Calculated properties

Q: What does DFT (PBEsol) give for rock-salt SnTe (-1% biaxial strain in the (001) plane)?
A: The wavenumber of the lowest-lying optical phonon at the Brillouin zone centre (negative if imaginary) is 37.09 cm^-1.

Task: estimate the PET-OMat-S (machine-learned potential) result for wurtzite AlN.
Answer: ΔE_f -1.47 eV per atom
As measured, AlN (P63mc) has a formation enthalpy of -76.5 kcal/mol, or -1.66 eV/atom (298 K).

Task: estimate the DFT (PBEsol) result for Ni4SiPd3 [Pm] (spins alternating (010) planes) (remark: doubtful).
Answer: highest spin magnetic moment among all atomic sites 0.000 μ_B and spin polarization near E_F -30.59 %

Task: estimate the DFT (PBE) result for HfV3 [No. 47] (on the lattice of HfTi3).
Answer: DOS within ~0.2 eV of E_F 1.819 states/eV per atom and avg. Fermi velocity v_F 1.834 10⁵ m/s

Q: What does LAK give for Ba2O6SnTi [No. 123] (at 16 GPa)?
A: The theoretical bandgap is 3.73 eV.

Q: What does DFT (PBEsol) give for stannite-type CoCu2S4Si (+1.6% biaxial strain in the (001) plane) (remark: doubtful)?
A: The half-trace of the in-plane stress tensor (compression negative) is 1.790 GPa.

Task: estimate the DFT (PBEsol) result for Li2Nb2O3S3 [No. 146].
Answer: conduction-band effective mass 0.74 m0

Q: What does DFT (PBEsol) give for OSZr [No. 115]?
A: The wavenumber of the lowest-lying optical phonon at the Brillouin zone centre (negative if imaginary) is 40.81 cm^-1, the orientationally averaged electronic relative permittivity ε_r,∞ is 7.338 and the n_∞ (orientational average) is 2.709.

Q: What does PBE+U give for Ni9O17Sr4 [No. 5]?
A: The highest spin magnetic moment among all atomic sites is 2.020 μ_B.

Task: estimate the GW (G₀W₀@PBE) result for 2H-WSe2 [P63/mmc] (remark: doubtful).
Answer: theoretical bandgap 1.58 eV
When it is measured, the band gap is 1.2 eV (n-type).

Q: What does SCAN give for ordered Sc0.2Ga0.4Al0.4N [No. 160]?
A: The harmonic mean of the directional hole effective masses is 0.688 m0.

Task: estimate the PET-MAD-S 1.6 (machine-learned potential) result for CuGaP2Rb [No. 115].
Answer: elastic constant C11 66.64 GPa, elastic constant C12 14.77 GPa, elastic constant C13 26.70 GPa, elastic constant C33 82.16 GPa and elastic constant C44 -31.32 GPa

Q: What does DFT (PBE) give for ordered Ga0.25Al0.75As [No. 38] (+2.4% biaxial strain in the (100) plane)?
A: The strain energy per atom is 11.58 meV atom⁻¹ and the half-trace of the in-plane stress tensor (compression negative) is 3.219 GPa.

Q: What does SCAN give for Ba2NbO6Pb [No. 123]?
A: The DOS within ~0.2 eV of E_F is 0.084 states/eV per atom.

Task: estimate the DFT (PBE) result for ordered Mg0.25Cd0.75S [No. 160].
Answer: harmonic mean of the directional hole effective masses 0.415 m0

Q: What does PET-MAD-S 1.6 (machine-learned potential) give for ZrSnSe4 [P-4m2]?
A: The elastic constant C11 is 61.68 GPa, the elastic constant C12 is 104.0 GPa, the elastic constant C13 is 37.39 GPa, the elastic constant C33 is 52.52 GPa and the elastic constant C44 is -46.77 GPa.

Task: estimate the DFT (PBE) result for a 2D form of ordered In0.5Ga0.5NbS2Se2 (on the lattice of ScInNb2S4Se4) (remark: doubtful).
Answer: electron affinity χ 5.37 eV

Q: What does DFT (r2SCAN) give for NV [No. 194] (-2% biaxial strain in the (0001) plane)?
A: The volume is 8.4 Å^3/atom.
In experiments on unstrained NV (Fm-3m), the volume is 8.82 Å³/atom (293 K, diffraction).

Q: What does DFT (PBEsol) give for ordered Mg0.25Zn0.75S0.75Se0.25 [No. 160] (+0.5% uniaxial strain along [1-100])?
A: The a-axis lattice constant is 3.899 Å, the c-axis length is 38.15 Å, the ρ is 3.937 g/cm^3, the average nearest-neighbor distance is 2.353 Å, the minimum distance from Se to its nearest neighbors is 2.412 Å and the longest Se bond length in the first coordination shell is 2.438 Å.

Task: estimate the DFT-LDA result for CoGeMgO4 [No. 74] (+0.5% biaxial strain in the (010) plane).
Answer: net magnetization 0.00 Bohr magnetons per atom

Q: What does SevenNet-0 (machine-learned potential) give for ordered Ge0.25Si0.75O2 [No. 5]?
A: The volume is 15.4 Å^3/atom.

Task: estimate the DFT (PBEsol) result for rutile F2Ni (+2% biaxial strain in the (001) plane) (remark: doubtful).
Answer: a-axis lattice constant 4.658 Å, c-axis length 2.997 Å, ρ 4.939 g/cm^3, average nearest-neighbor distance 1.987 Å, minimum distance from Ni to its nearest neighbors 1.987 Å and longest Ni bond length in the first coordination shell 1.988 Å
As measured, unstrained F2Ni (P42/mnm) has a density of 4.7 g/cm³ (298 K). As measured, unstrained F2Ni (tetragonal, P42/mnm) has a = 4.651, c = 3.084 Å.

Task: estimate the DFT (PBEsol) result for Mo3N4Ti [No. 10].
Answer: volume 9.7 Å^3/atom

Task: estimate the PW91 result for a 2D form of GaSe (-1% uniaxial strain along a shortest lattice vector).
Answer: electron affinity χ 4.01 eV